{"compound": "BaHfS4", "space_group": "C2/c", "method": "AM05", "computed minimum direct band gap [eV]": 1.976}
{"compound": "intermetallic Ti₃MoRu₃Co", "space_group": "P4mm, tetragonal", "method": "MS-B86bl", "net magnetization [μB per atom]": 0.26}
{"compound": "AuSnSb", "space_group": "P-43m", "method": "MS0", "ΔHf [eV per atom]": -0.14}
{"compound": "TaVZr2Se8", "space_group": "P-1", "method": "PBEsol+DMFT", "largest paramagnetic-state d-shell local moment at long times [μ_B]": 1.982, "maximum instantaneous local moment of a d shell [μ_B]": 2.425, "quasiparticle mass enhancement": 3.059}
{"compound": "BaSrCaLaTe₄", "space_group": "P2/m, monoclinic", "method": "PBEsol", "bulk modulus B0 [GPa]": 42}
{"compound": "Tl₂PBi", "space_group": "I4̄2d, tetragonal", "method": "r2SCAN", "volumetric mass density [g/cm^3]": 7.982, "average nearest-neighbor distance [angstrom]": 2.728, "lattice parameter a [angstrom]": 6.506, "cell length c [angstrom]": 12.75, "average of the 4 shortest interatomic distances from the Tl site [angstrom]": 2.808}
{"compound": "Rb₂AgCoCl₆ (rubidium silver cobalt chloride)", "space_group": "P3̄m1, trigonal", "method": "B3LYP", "computed minimum direct band gap [eV]": 2.825}
{"compound": "Mo5Ge3", "space_group": "I4/mcm", "system": "-2.25% uniaxial strain along [110]", "method": "PBEsol", "electronic DOS in a window of about ±0.4 eV centered on the Fermi energy [states/eV per atom]": 0.683, "strain-induced change in total energy [meV/atom]": 7.901, "applied uniaxial stress (σ > 0 for tension) [GPa]": -7.620}
{"compound": "niobium (Nb)", "space_group": "Pm3̄n, cubic", "method": "mTASK", "electronic DOS in a window of about ±0.2 eV centered on the Fermi energy [states/eV per atom]": 1.219}
{"compound": "MAX-phase Ta₂GaC", "method": "PET-OMat-S (machine-learned potential)", "ΔHf [eV per atom]": -0.55}
{"compound": "InGaAl2N3P", "space_group": "Cm", "method": "HSE06", "computed energy gap [eV]": 0.62}
{"compound": "3R-molybdenum diselenide", "space_group": "R3m, rhombohedral", "method": "LDA", "harmonic mean of the directional hole effective masses [m_e]": 1.019, "expt.": "MoSe2 (P63/mmc): hole mass 0.6 m_e (monolayer, 80 K, micro-ARPES)"}